DFT results

[DFT (r2SCAN)] tetragonal LiY₂AuO₂Te₂ (P4̄m2) (remark: without LO-TO splitting): highest-frequency Γ mode without LO–TO splitting = 471 cm⁻¹
[HSE12s] Ta3Sn (Pm-3n): volume per atom = 18.5 Å³ per atom [experimental value: volume = 18.36 Å³/atom (diffraction)]
[DFT (PBEsol)] Ag2CoSnS4 (I-42m), -0.8% biaxial strain in the (100) plane: volume per atom = 21.3 Å³ per atom
[N12] monoclinic CsKLi₂Sn₂S₄ (Cm): electron band mass = 0.38 m_0
[hybrid DFT (HSE06)] trigonal BaMgCu₂P₂ (P3̄m1), biaxial ε∥ = -1%, (112̄0) plane: volume per atom = 18.6 Å³ per atom
[hybrid DFT (HSE06)] CaRuRhP2 (I-4m2): single-crystal elastic constant C33 = 190.5 GPa, single-crystal elastic constant C44 = 92.57 GPa, Poisson's ratio (Voigt–Reuss–Hill average) = 0.219, longitudinal wave speed cL in a polycrystal = 6.552 km s⁻¹, polycrystalline transverse sound velocity = 3.930 km s⁻¹, Debye temperature (elastic) = 518.9 K
[DFT (PBEsol)] rhombohedral Zr₃ON (R32): lowest optical phonon frequency at Γ (imaginary shown as negative) = 139.2 cm⁻¹, phonon-limited basal-plane resistivity at 300 K = 88.56 μΩ·cm, c-axis electron-phonon resistivity at 300 K = 55.35 μΩ·cm, e-ph coupling constant = 0.453, mean free path le of conduction electrons at 300 K = 3.507 nm
[rVV10] monoclinic HfTeSe (C2/m), at 2 GPa: lowest optical phonon frequency at Γ (imaginary shown as negative) = 56.42 cm⁻¹
[hybrid DFT (HSE06)] monoclinic zinc pyroarsenate (Zn₂As₂O₇) (C2/m): volume per atom = 12.0 Å³ per atom [experimental value: Zn2As2O7 (C2/c): volume = 12.13 Å³/atom (240 K, diffraction)]
[DFT (LDA)] Ti4PtLi (P4/mmm), -2.4% biaxial strain in the (110) plane: density of states within about 0.2 eV of the Fermi energy = 0.584 states/eV per atom
[SevenNet-0 (machine-learned potential)] monoclinic InAl₃AsSb₃ (Cm), biaxial ε∥ = +2%, (001) plane: elastic strain energy = 4.828 meV per atom, direction-averaged in-plane stress σip (positive for tension) = 1.290 GPa
[DFT (r2SCAN)] orthorhombic Ba₆SrCa₂Zn₃ (Cmm2) (remark: without LO-TO splitting): highest-frequency Γ mode without LO–TO splitting = 140 cm⁻¹
[DFT (LDA)] CsCl-type CoGa, at 9 GPa: volume per atom = 10.8 Å³ per atom [experimental value: CoGa (Pm-3m) at ambient pressure: volume = 11.98 Å³/atom (diffraction)]
[DFT (PBEsol)] rhombohedral BeCdZn₂Te₄ (R3m): Debye temperature (elastic) = 217.4 K
[hybrid DFT (HSE06)] tetragonal SrAu₄ZnIn (I4̄m2): lowest optical phonon frequency at Γ (imaginary shown as negative) = 13.86 cm⁻¹
[DFT (r2SCAN)] tetragonal CGSe (CuGaSe₂) (P4₂/m): single-crystal elastic constant C33 = 49.50 GPa, single-crystal elastic constant C44 = 2.65 GPa, Poisson's ratio (Voigt–Reuss–Hill average) = 0.273, longitudinal wave speed cL in a polycrystal = 2.089 km s⁻¹, polycrystalline transverse sound velocity = 1.168 km s⁻¹, Debye temperature (elastic) = 128.2 K [experimental value: CuGaSe2 (chalcopyrite, I-42d): Debye temperature = 275 K]
[r²SCAN+D4] anticotunnite dilithium oxide, +0.5% [010] uniaxial strain: static dielectric constant ε0 = 13.0 [experimental value: unstrained Li2O (Fm-3m): static permittivity = 6 (at 7-15 GHz, before irradiation, microwave cavity perturbation)]
[hybrid DFT (HSE06)] tetragonal MgCd₅Ir₄Ag₂ (I4/mmm): calculated bandgap = 0.00 eV
[hybrid DFT (HSE06)] orthorhombic trilead tetraoxide (Pb₃O₄) (Pbam): calculated bandgap = 1.88 eV [experimental value: Pb3O4 (red lead, P42/mbc): band gap = 2.14 eV]
[MACE-MPA-0 (machine-learned potential)] LaAl2Sb (P4/mmm): heat of formation = -0.44 eV/atom
[r²SCAN+rVV10] tetragonal Fe₄Ag₅ (I4/mmm): heat of formation = 0.27 eV/atom
[DFT (PBEsol)] tetragonal Ga₃AsBi₂ (I4̄m2) (remark: without LO-TO splitting): highest-frequency Γ mode without LO–TO splitting = 221 cm⁻¹
[BLYP+D3(BJ)] monoclinic Cd₄Mg₂Se₅Te (Cm): heat of formation = -0.77 eV/atom
[DFT (PBEsol)] delafossite ScCuO₂ (R3̄m), -1.6% [11̄00] uniaxial strain (remark: without LO-TO splitting): highest-frequency Γ mode without LO–TO splitting = 695 cm⁻¹